Simulation summary

The (10-10) surface of wurtzite zinc oxide (11.4 Å film) was studied in PBE+D4, where its calculated E<sub>gap</sub> equals 0.90 eV. Measurements on bulk ZnO (P63mc) find a band gap of 3.4 eV (298 K). The (11-20) surface of ordered PbS<sub>0.5</sub>Se<sub>0.5</sub> (#166) (4.2 Å film) was studied in PBEsol, where its calculated E<sub>gap</sub> equals 1.64 eV. In the lab, bulk PbS0.5Se0.5 (alloy, Fm-3m) shows a band gap of 0.33 eV (300 K). Mg<sub>3</sub>P<sub>2</sub> (magnesium phosphide) (#164) was studied in PBE, where its calculated E<sub>gap</sub> equals 1.20 eV. As measured, Mg3P2 (Ia-3) has a band gap of 1.6 eV (approximate value). YNbSi<sub>4</sub> (#38) was studied in PBE, where its calculated E<sub>gap</sub> equals 0.00 eV. Within HSE06@PBE, an atomically thin sheet of Ga<sub>6</sub>Se<sub>3</sub>Te<sub>2</sub>S is found to have a calculated E<sub>gap</sub> of 2.80 eV. Within TASK, CdZn2Se3 (P3m1) is found to have a calculated E<sub>gap</sub> of 2.15 eV. MgZnGeSiO6 (R3) was studied in WC, where its calculated E<sub>gap</sub> equals 3.31 eV. Within LDA, the (11-20) surface of ordered CdSe<sub>0.5</sub>Te<sub>0.5</sub> (#156) (4.4 Å film) is found to have a calculated E<sub>gap</sub> of 2.13 eV. Within HSE06@PBE, SnSSe (#156) is found to have a calculated E<sub>gap</sub> of 1.22 eV. Experimentally, SnSSe (alloy, P-3m1) has a band gap of 1.59 eV (nanostructure, diffuse reflectance). The (11-20) surface of Al2NP (P3m1) (6.9 Å film) was studied in PBE+D3(BJ), where its calculated E<sub>gap</sub> equals 1.61 eV. A film, in (110) orientation, of Al (aluminum) (about 7 Å thick, with In for the outermost Al) was studied in PW91, where its calculated E<sub>gap</sub> equals 0.00 eV. The (100) surface of HfTiO4 (I-4m2) (3.9 Å film) was studied in HSE06, where its calculated E<sub>gap</sub> equals 5.33 eV. When HfTiO4 (orthorhombic, Pbcn) is measured, the optical gap is 3.42 eV (film, as deposited, indirect allowed transition, XPS Hf:Ti 0.48:0.52, optical absorption). Within PBE, the (100) surface of GeSi<sub>5</sub> (#119) (7.7 Å film, hydrogen-capped) is found to have a calculated E<sub>gap</sub> of 1.26 eV. zinc-blende Si<sub>0.5</sub>Sn<sub>0.5</sub> was studied in HSE06, where its calculated E<sub>gap</sub> equals 1.02 eV. The (010) surface of CsO (cesium peroxide) (#71) (12.7 Å film) was studied in HSE06@PBE, where its calculated E<sub>gap</sub> equals 2.57 eV. Within WC, the (001) surface of ZnSiO<sub>3</sub> (zinc metasilicate) (#12) (16.6 Å film) is found to have a calculated E<sub>gap</sub> of 2.88 eV.